Simulation summary

We ran revPBE on SiP2O7 (space group Pa-3) and found that its volume is 11.8 Å³/atom. As measured, SiP2O7 (P21/c) has a volume of 10.88 Å³/atom (diffraction).
We ran DFT (PBEsol) on chalcopyrite ZnSnP2 (space group I-42d) (remark: of the electrons alone, at long wavelengths) and found that its refractive index is 3.54 and its birefringence is 0.00450.
When FeAl (space group Pm-3m) is calculated with DFT (PBE), the bulk modulus is 177 GPa. As measured, FeAl (Pm-3m) has a bulk modulus of 138 GPa (298 K, isothermal).
When 1T-CrTe2 is calculated with r²SCANh, the volume is 26.9 Å³/atom.
We ran rVV10 on mullite-type Bi2Ga4O9 and found that its volume is 13.6 Å³/atom. When it is measured, the volume is 12.27 Å³/atom (293 K, diffraction).
When PdSn2 (space group I4_1/acd) is calculated with revPBE+D3, the lattice constant a is 6.479 Å and the lattice constant c is 24.291 Å. In experiments on PdSn2 (I41/acd), a = 6.491, c = 24.353 Å (diffraction).
We ran r²SCANh on Cs3Nb2AsSe11 (space group Cc) and found that its energy of formation is -0.93 eV/atom.
When skutterudite IrAs3 is calculated with HSEsol, the volume is 18.7 Å³/atom. When IrAs3 (Im-3) is measured, the volume is 18.97 Å³/atom (diffraction).
When Ba5(BO3)3F (space group Pnma) (single point on the r2SCAN geometry) is calculated with r²SCAN0, the calculated least direct gap is 6.70 eV. In experiments on Ba5(BO3)3F (Pnma), the optical gap is 5.3 eV (orthorhombic, Sr5(BO3)3F type, single crystal, 300 K, optical absorption).
When rock-salt CrN (space group Fm-3m) is calculated with RPBE (remark: the same as without the splitting, since it is a metal in RPBE), the highest phonon at Γ with LO-TO splitting is 505 cm⁻¹.
We ran PET-OMATPES (a learned potential that was trained on r²SCAN), at its own relaxed structure and not DFT's on fluorite CdF2 (space group Fm-3m) and found that its volume is 13.1 Å³/atom. Measurements on it find a volume of 13.03 Å³/atom (diffraction).
We ran r²SCAN+D4 on NaAsSe2 (space group Pbca) and found that its calculated least direct gap is 1.30 eV. Experimentally, NaAsSe2 (Pc) has an optical gap of 1.87 eV (roughly, from a Tauc plot that assumes a direct gap, at room temperature, by diffuse reflectance, on a powder).
We ran DFT (PBE) on K2Mn(SO4)2·2H2O (space group P-1) and found that its spin moment of Mn is 4.20 μB.
When inverse perovskite LiBaF3 is calculated with r²SCAN+D4, the lattice constant a is 3.973 Å. Experiment gives it a = 3.996 Å (inverse cubic perovskite, X-ray powder diffraction).
We ran PBE+D3 on Mn7SiO12 (space group I41/acd) (remark: D3 may have made this false) and found that its energy of formation is -1.86 eV/atom. In experiments on it, the formation enthalpy is -4261 kJ/mol (braunite, powder, 298.15 K, phase equilibrium with third-law analysis).
When Cs2SnI6 (space group Fm-3m) is calculated with r²SCAN+rVV10, corrected for spin-orbit coupling, the energy of formation is -1.07 eV/atom.
We ran B3LYP on Li2In2SiS6 (space group Cc) and found that its volume is 23.7 Å³/atom. When Li2In2SiS6 (Cc) is measured, the volume is 21.87 Å³/atom (296 K, diffraction).
When CsCl-type HfRu is calculated with r2SCAN meta-GGA, the cohesive energy is 7.19 eV per atom.
When L21 Ni2MnIn is calculated with PBE+D3, the volume is 13.5 Å³/atom. In experiments on Ni2MnIn (Fm-3m), the volume is 14.01 Å³/atom (diffraction).
When HgCl2 (space group Pnma) is calculated with HSE06, corrected for spin-orbit coupling (remark: it relaxed far from the starting structure), the energy of formation is -0.74 eV/atom. Measurements on it find a formation enthalpy of -224.3 kJ/mol (orthorhombic).
We ran PBE+D3 on YBCO (Ba2YCu3O7) and found that its net moment is 0.00 μB/atom.
When C15 HoRh2 is calculated with revPBE+D3, the lattice constant a is 7.413 Å. In the lab, it shows a = 7.426 Å (C15 Cu2Mg type).
When rock-salt NaF (space group Fm-3m) is calculated with r²SCAN+D4, the bulk modulus is 55 GPa. When NaF (Fm-3m) is measured, the bulk modulus is 46.4 GPa (villiaumite, static compression).
We ran DFT (PBEsol) on VCo3 (space group P6_3/mmc) and found that its lattice constant a is 4.909 Å and its lattice constant c is 11.967 Å. Experiment gives VCo3 (P63/mmc) a = 5.032, c = 12.27 Å (diffraction).